First-principles data

PbCs2F6 (P-3m1), under 3 GPa by HSE06 -> cell volume per atom 19 Å3/atom
AgYTe2 (R3m) by r²SCAN+rVV10 -> cell volume per atom 35 Å3/atom
SnCdS2 (P4/mmm) by LAK -> cell volume per atom 24 Å3/atom
GaB2N2P (I-4m2), under 9 GPa by MS2 -> cell volume per atom 9 Å3/atom
Pb3Si5 (Pmm2) by PBEsol -> cell volume per atom 26 Å3/atom
Al2Ni3ZnHf2 (P-4m2) by PBEsol -> cell volume per atom 14 Å3/atom
YCo3NiSn (P2/m) by r2SCAN -> cell volume per atom 16 Å3/atom
PtN2O2 (R-3m), +3% biaxial strain in the (0001) plane by MACE-MPA-0+D3(BJ) (machine-learned potential) (remark: doubtful: it relaxed to a cell whose proportions differ from the given one's by over 8%) -> cell volume per atom 16 Å3/atom
Bi2O2Se (I4/mmm), biaxially strained by +3% in the (110) plane by r2SCAN -> cell volume per atom 19 Å3/atom [measured: unstrained Bi2O2Se (I4/mmm): volume = 18.49 Å³/atom (diffraction)]
Ga6NP2As3 (P3m1) by optPBE-vdW -> cell volume per atom 21 Å3/atom
RbSbO2 (C2/c) by SevenNet-0 (machine-learned potential) -> cell volume per atom 22 Å3/atom
Ga5InSb6 (P3m1), biaxially strained by -3% in the (10-10) plane by PBEsol -> cell volume per atom 28 Å3/atom
Ta2ZrNbN4 (Pmm2) by PBEsol -> cell volume per atom 11 Å3/atom
InSnF5 (Immm), -1.5% biaxial strain in the (001) plane by r²SCAN+SOC -> cell volume per atom 20 Å3/atom
ThBaRb2Se4 (P2/m) by r²SCAN+D3(BJ)-ATM+SOC -> cell volume per atom 35 Å3/atom
ordered Ge0.75Si0.25 (P-4m2) by PET-MAD-S 1.6+D3(BJ) (machine-learned potential) -> cell volume per atom 22 Å3/atom
VSeBr (P21/m), under 6 GPa by HSE06+D3 -> cell volume per atom 20 Å3/atom
Ti3CoRh2 (P4/mmm) by HSE06 -> cell volume per atom 14 Å3/atom
Ba6Se3TeS2 (C2/m), biaxially strained by -3% in the (001) plane by r²SCAN+D4 -> cell volume per atom 35 Å3/atom
ZrTa3Si4Te4 (I4mm) by r²SCAN+D3(BJ) -> cell volume per atom 21 Å3/atom
YAu2As2 (P-3m1) by r2SCAN -> cell volume per atom 22 Å3/atom
Zn3Cd3S2Se4 (P3m1) by B3LYP -> cell volume per atom 26 Å3/atom
Ti3S2Se4 (P3m1) by r²SCAN+D3(BJ) -> cell volume per atom 21 Å3/atom
ZnNa2GeTe4 (I-4) by PET-OMat-S (machine-learned potential) -> cell volume per atom 35 Å3/atom
Ga3P2As (Imm2) by GFN1-xTB (tight binding) -> cell volume per atom 23 Å3/atom
Nb2CSb (R-3m) by LAK -> cell volume per atom 17 Å3/atom
GaN, uniaxially strained by -2.4% along [1-100] by Stillinger-Weber (force field) -> cell volume per atom 11 Å3/atom [measured: unstrained GaN (P63mc): volume = 11.52 Å³/atom (diffraction)]
Sc2ZrZnN (P4/mmm) by r2SCAN -> cell volume per atom 17 Å3/atom
WZrTiN3 (P-6) by PBEsol -> cell volume per atom 10 Å3/atom
CdGaAlSSe3 (P1) by HSE06 -> cell volume per atom 25 Å3/atom
Rh3CuTi4 (P4/mmm) by MACE-MPA-0 (machine-learned potential) -> cell volume per atom 15 Å3/atom
TlHF2 (R-3m), uniaxially strained by -1% along [0001] by PET-MAD-S 1.6 (machine-learned potential) -> cell volume per atom 19 Å3/atom